DFT results

rhombohedral Au3TaSSe3 [R3m] (keeping the Ag3TaSSe3 lattice) was studied in rSCAN, where its calculated Eg^dir equals 1.222 eV.

Within HSE06, rhombohedral Li3AgCl4 [R3m] (-1% equibiaxial strain in (0001)) is found to have a calculated Eg^dir of 4.212 eV.

VO2F [Imma] was studied in HISS, where its calculated Eg^dir equals 1.885 eV.

Within HISS, cubic BAs [F-43m] (-1.5% uniaxial strain along [001]) is found to have a calculated Eg^dir of 4.387 eV, a total energy per atom referenced to zero strain of 2.730 meV per atom and a uniaxial stress (+ tensile, − compressive) of -4.329 GPa. As measured, unstrained BAs (F-43m) has a smallest direct gap of 4.12 eV (298 K, ellipsometry).

tetragonal NaGaGeO4 [I-4] was studied in HSE06, where its calculated Eg^dir equals 5.306 eV and its directionally averaged hole effective mass (harmonic mean) equals 2.480 m_e.

monoclinic PS2 [C2/m] was studied in LDA, where its calculated Eg^dir equals 1.343 eV.

orthorhombic Ba4SeS2Te [Pmmm] (+1.5% [001] uniaxial strain, lateral dimensions fixed) was studied in HSE06, where its calculated Eg^dir equals 2.673 eV.

monoclinic P2Se [P21/m] (-0.75% equibiaxial strain in (001)) was studied in revM11, where its calculated Eg^dir equals 4.817 eV.

Within RS-DDH, HfZr2TiO8 [P-42m] (+0.5% biaxial strain in the (100) plane) is found to have a calculated Eg^dir of 5.415 eV.

Within optB86b-vdW, MgCd2ZnO4 [R3m] (+1.8% shear strain between [0001] and [11-20]) is found to have a calculated Eg^dir of 0.234 eV.

Within CAM-B3LYP, Cs2S [Fm-3m] is found to have a calculated Eg^dir of 6.044 eV.

AlBP2 [P-4m2] was studied in PBEsol, where its calculated Eg^dir equals 0.596 eV.

Within HSE06, orthorhombic B3NP2 [Imm2] ([001] axis strained uniaxially by +1.2%) is found to have a calculated Eg^dir of 1.993 eV.

Within QSGW, rhombohedral KNbO3 (-1% equibiaxial strain in (11-20)) is found to have a calculated Eg^dir of 5.567 eV.

Within r²SCAN, NaNO3 [Pmmn] is found to have a calculated Eg^dir of 3.693 eV.

Within GW (G0W0@r²SCAN), SrSb2SnO6 [R3] (+3% uniaxial strain along [0001]) is found to have a calculated Eg^dir of 4.845 eV.

Within r²SCAN0, rhombohedral InAl3P2Sb2 [R3m] (+0.5% equibiaxial strain in (0001)) is found to have a calculated Eg^dir of 2.072 eV.

orthorhombic LaScO3 (-0.8% equibiaxial strain in (001)) was studied in RS-DDH, where its calculated Eg^dir equals 6.291 eV. In experiments on unstrained LaScO3 (Pnma), the band gap is 6.0 eV (onset of optical conductivity).

Within AM05, half-Heusler ScAuSn (under 2 GPa) is found to have a calculated Eg^dir of 1.440 eV.

rhombohedral Mg2Hg3SeTe4 [R3m] (keeping the Mg2Hg3STe4 lattice) was studied in r²SCAN (remark: doubtful: the gap is so narrow that the bands may be crossed or inverted), where its calculated Eg^dir equals 0.051 eV.

Within RS-DDH, rhombohedral Ba2CuO2F [R-3m] (-1% equibiaxial strain in (0001)) is found to have a calculated Eg^dir of 4.946 eV.

Within HSE06, tetragonal Cd3SnTe4 [I-42m] is found to have a calculated Eg^dir of 2.017 eV and a directionally averaged hole effective mass (harmonic mean) of 0.610 m_e.

Within HISS, MgCd3SeTe2S [Pm] is found to have a calculated Eg^dir of 1.575 eV.

trigonal Ca3Cd2Cu2As4 [P-3m1] (-1.5% equibiaxial strain in (11-20)) was studied in HSE06, where its calculated Eg^dir equals 0.983 eV, its total energy per atom referenced to zero strain equals 3.815 meV per atom and its mean in-plane stress σ∥ (positive = tensile) equals -1.911 GPa.

Within LAK, tetragonal Sr3AsIBr2 [P4/mmm] is found to have a calculated Eg^dir of 1.723 eV.

rhombohedral MgBi2HfO6 [R3] (under +4.5% shear between [11-20] and [0001]) was studied in BLYP, where its calculated Eg^dir equals 3.477 eV.

Within HSE06, Sr2PtSe [R-3m] is found to have a calculated Eg^dir of 1.892 eV.

Within HSE06, rhombohedral Cd2Hg2SeTe3 [R3m] is found to have a calculated Eg^dir of 0.307 eV.

Within evGW0@r²SCAN, cubic RbTaF6 [Fm-3m] ([111] axis strained uniaxially by +3%) is found to have a calculated Eg^dir of 11.97 eV.

Within revPBE0, tetragonal CuAuCdSnTe4 [I-4] is found to have a calculated Eg^dir of 0.985 eV.

tetragonal MgCdHg2Se4 [I-42m] ([100] axis strained uniaxially by +1.6%) was studied in HSE06, where its calculated Eg^dir equals 1.050 eV, its total energy per atom referenced to zero strain equals 0.626 meV per atom and its uniaxial stress (+ tensile, − compressive) equals 0.448 GPa.

Within HSE06, trigonal GeBi4Te7 [P-3m1] (under +1.5% shear between [1-100] and [0001]) is found to have a calculated Eg^dir of 0.947 eV. Experimentally, unstrained GeBi4Te7 (P-3m1) has a band gap of 0.21 eV (powder, temperature dependence of resistivity in the intrinsic region).